DFT results

crystal & space group & case & functional & result & experimental value \\
\hline
Fe$_5$CoNi$_2$B$_8$ & Pm & +2% [100] uniaxial strain, lateral dimensions fixed & DFT-PBEsol & average nearest-neighbour interatomic distance 1.954 Å; shortest Co nearest-neighbour distance 2.097 Å; longest center-to-vertex distance in the Co coordination polyhedron 2.131 Å & - \\
SnGe4Pb & P3m1 & - & DFT-PBE & density of states within about 0.2 eV of the Fermi energy 0.119 states/eV per atom; G$_H$ 25.26 GPa; isotropic Young's modulus in the Voigt–Reuss–Hill (VRH) scheme 63.52 GPa; elastic stiffness coefficient c$_{11}$ 79.75 GPa; elastic stiffness coefficient c$_{12}$ 25.61 GPa; elastic stiffness coefficient c$_{13}$ 24.31 GPa & - \\
FeCoNi & P3m1 & uniaxially strained by -3% along [0001] & DFT-PBEsol & magnetic moment 1.54 μB/atom & unstrained Fe0.3333Co0.3333Ni0.3333 (alloy, Fm-3m): saturation moment per atom = 1.7 μB (5 K, SQUID magnetometry) \\
HgCoF$_5$ & P2$_1$/c & - & PBE+U & magnetic moment 0.00 μB/atom & - \\
TaMo$_3$S$_8$ & Imm2 & uniaxially strained by -1% along [001] & vdW-DF & average volume per atom 20.1 A^3/atom & - \\
tetragonal rutile SnO$_2$ & - & - & DFT-PBEsol & a-axis length 4.773 Å; unit-cell edge length c 3.217 Å; theoretical density 6.830 g/cc; average nearest-neighbour interatomic distance 2.067 Å; shortest O nearest-neighbour distance 2.067 Å; longest center-to-vertex distance in the O coordination polyhedron 2.073 Å & a = 4.74, c = 3.187 Å (powder, room-temperature XRD), density = 6.85 g/cm³ (tetragonal, 298 K) \\
NiAs-type CrSb & - & Pnma starting geometry & MACE-MPA-0 (machine-learned potential) & relative energy E$_{rel}$ (reference: P63/mmc structure) 0.00 meV/atom & - \\
KNaCr2Se4 & C2/m & spins alternating (001) planes & vdW-DF-cx & largest on-site spin moment 3.104 μB; E − E(FM start) 55.45 meV per Cr atom & - \\
wurtzite AlP & - & - & DFT-r2SCAN & average volume per atom 20.5 A^3/atom & - \\
zinc-blende AlN & - & +0.8% isotropic strain within the (001) plane & DFT-PBE & ε(0) 8.8 & AlN (F-43m): static permittivity = 8.07 (film, from the ellipsometric dielectric function) \\
PbSnPBi & R3m & - & revPBE+D3(BJ) & average volume per atom 37.1 A^3/atom & - \\
AgTlSe$_2$ & I$\bar{4}$m2 & - & DFT-r2SCAN & average volume per atom 25.3 A^3/atom & AgTlSe2 (P-31m): volume = 28.01 Å³/atom (diffraction) \\
YTaO4 & P-4m2 & - & HSEsol & computed band-gap energy 3.87 eV & YTaO4 (P2/c): optical gap = 5.1 eV (at an unstated temperature, from absorption and luminescence, on a powder) \\
Tl$_2$SnPbI$_6$ & P4/m & - & DFT-PBE & theoretical density 5.346 g/cc; average nearest-neighbour interatomic distance 3.275 Å; a-axis length 8.597 Å; unit-cell edge length c 6.288 Å; average distance from the Tl site to its 4 nearest neighbors 3.746 Å & - \\
Bi$_2$TiWO$_8$ & C2 & - & DFT-PBE & formation energy -2.02 eV/atom & - \\
ordered In$_{0.5}$Ga$_{0.5}$Se & P$\bar{6}$m2 & - & PBE+D3 & average volume per atom 27.5 A^3/atom & - \\